Computed values

With HSE06@PBE, we obtain for CsPbBr3 in Amm2 a calculated band-gap energy of 2.24 eV.
Calculations on CdPb3S4 in R-3m (biaxially strained by +2% in the (0001) plane) with SevenNet-0 (machine-learned potential) yield a strain energy of 4.406 meV atom⁻¹ and a ⟨σ∥⟩ (tension positive) of 1.377 GPa.
Calculations on TaYBr7Cl in P1 (biaxially strained by -2.4% in the (100) plane) with HSE yield a calculated Eg (direct) of 2.506 eV.
With r²SCAN, we obtain for SnHfPb2O6 in I4mm a calculated Eg (direct) of 3.164 eV.
Calculations on Zn5Mg3O8 in Cm (biaxially strained by -2.25% in the (100) plane) with LDA yield an effective mass of electrons of 0.22 mₑ.
Calculations on tungsten(IV) oxide in P4_2/mnm (in the ZrO2 lattice) with GGA-PBEsol yield an avg. NN distance rNN of 2.041 Å and an average W-site bond length (6 nearest neighbors) of 2.105 Å.
Calculations on Mg3Bi2 in P-3m1 (on the lattice of Mg3Sb2) with vdW-DF-C09 yield a softest optical mode frequency at q = 0 (negative if unstable) of 62.11 1/cm.
With PBEsol+U, we obtain for Mn3CoLi2O8 in R3m a largest local spin magnetic moment μ_spin of 3.034 μB.
Calculations on AgCoCuBi in P3m1 with GGA-PBEsol yield a ΔHf of 0.56 eV per atom.
Calculations on Ni3IrSi8 in R-3m with MACE-MPA-0 (machine-learned potential) yield a C44 of 45.33 GPa, a Poisson's ratio νH in the Hill approximation of 0.382, a longitudinal wave velocity of the polycrystalline aggregate of 6.133 km/s, a polycrystalline shear wave velocity of 2.684 km/s and a ΘD (elastic) of 374.3 K.
With GGA-PBE, we obtain for HgGeAsBi in R3m a ΔHf of 0.22 eV per atom.
With SevenNet-l3i5 (machine-learned potential), we obtain for Ga2InScO6 in R3 (biaxially strained by +0.8% in the (0001) plane) a V/N of 11.4 Å³/atom.
Calculations on Mn6IrPt in P-6m2 with PET-OMat-S (machine-learned potential) (remark: without LO-TO splitting) yield a highest-frequency Γ mode without LO–TO splitting of 261 1/cm.
Calculations on HfSi2O6 in C222 with PBE0 yield a calculated Eg (direct) of 7.541 eV.
Calculations on Au6Cs4S5 in P31m with PET-MAD-S 1.6+D3(BJ) (machine-learned potential) yield a V/N of 31.6 Å³/atom. Measurements on Au6Cs4S5 (P31m) find a volume of 32.04 Å³/atom (diffraction).
With GGA-PBE, we obtain for PtPd2Ni3Si3 in Amm2 (+1.6% biaxial strain in the (010) plane) a calculated band-gap energy of 0.00 eV.